First-principles data

antifluorite potassium monoxide (110) surface (#225), 9.0 Å thick film; r²SCAN; calculated direct band gap: 1.451 eV
alpha-bismuth(III) telluride, nanosheet, number of layers: 1; r2SCAN+D3(BJ); calculated direct band gap: 1.493 eV [experiment: bulk Bi2Te3 (R-3m): smallest direct gap 0.18 eV]
PbHgSe2 (#160), nanosheet, number of layers: 1; LDA; calculated direct band gap: 0.465 eV
KScO2 (11-20) surface (#166), 8.0 Å thick film; LDA; calculated direct band gap: 2.623 eV
B3 titanium monocarbide (110) surface, 8.3 Å thick film; HSE06 (remark: doubtful: the step to a band edge, which was taken from another method's bands, may not hold here); calculated direct band gap: 0.909 eV
alpha-cristobalite silicon dioxide (001) surface (#92), 7.0 Å thick film; HSE06; calculated direct band gap: 5.347 eV [experiment: bulk SiO2 (P42/mnm): optical gap 8.75 eV (single crystal, 290 K, optical absorption threshold)]
LiGaS2 (Pna21), (010) surface, 3.9 Å film; PBE0@PBE; calculated direct band gap: 5.072 eV [experiment: bulk LiGaS2 (Pna21): band gap 4.15 eV]
MgCdTe2 (11-20) surface (#156), 9.2 Å thick film; PBEsol; calculated direct band gap: 2.073 eV
cubic BaCl2 (Fm-3m), (111) surface, 8.4 Å film; HSE06@PBE; calculated direct band gap: 6.734 eV
InAlGa2P4 (#8); GLLB-SC; calculated direct band gap: 2.135 eV
K2PdCl6 (Fm-3m), (111) surface, 23.0 Å film; r²SCAN; calculated direct band gap: 1.441 eV
In2SeS (P63mc), sheet, 2 layers; HSE06@PBE; calculated direct band gap: 1.917 eV
WSeTe (#164); HSE06@PBE; calculated direct band gap: 1.341 eV
La4N3H3 (#10); PBE; calculated direct band gap: 1.208 eV
Ca2SbCl (11-20) surface (#156), 4.6 Å thick film; HSE06@PBE; calculated direct band gap: 2.204 eV
lithium tetrachlorogallate (LiGaCl4) (#12), nanosheet, 2 layers thick; HSE06@PBE; calculated direct band gap: 4.578 eV
half-Heusler yttrium platinum antimonide; r2SCAN+rVV10; calculated direct band gap: 0.549 eV [experiment: band gap 0.16 eV (high-temperature resistivity)]
zirconium oxide (ZrO2), thin (010)-oriented layer, roughly 10 angstroms thick; LDA; calculated direct band gap: 3.145 eV
wurtzite ZnTe (P63mc), (11-20) surface, 8.6 Å film; BLYP; calculated direct band gap: 2.370 eV [experiment: ZnTe (P63mc): optical gap 3.13 eV (nanostructure, 1.5 nm, (11-20) face, UV-Vis absorption)]
AlTaO4 (Pbcn), (010) surface, 16.9 Å film; PBEsol; calculated direct band gap: 3.335 eV
titania-II (010) surface, 5.6 Å thick film; SCAN; calculated direct band gap: 3.110 eV [experiment: bulk TiO2 (anatase, I41/amd): smallest direct gap 3.5 eV]
InGaSSe (#160), nanosheet, 2 layers thick; HSE06@PBE; calculated direct band gap: 1.928 eV
4H-carborundum; HSE06; calculated direct band gap: 4.423 eV [experiment: SiC (3C, F-43m): smallest direct gap 6.0 eV (298 K)]
InBr (Cmcm), sheet, 1 layer; HSE06@PBE; calculated direct band gap: 3.227 eV [experiment: bulk InBr (Cmcm): smallest direct gap 2.33 eV (2 K, polarised reflection)]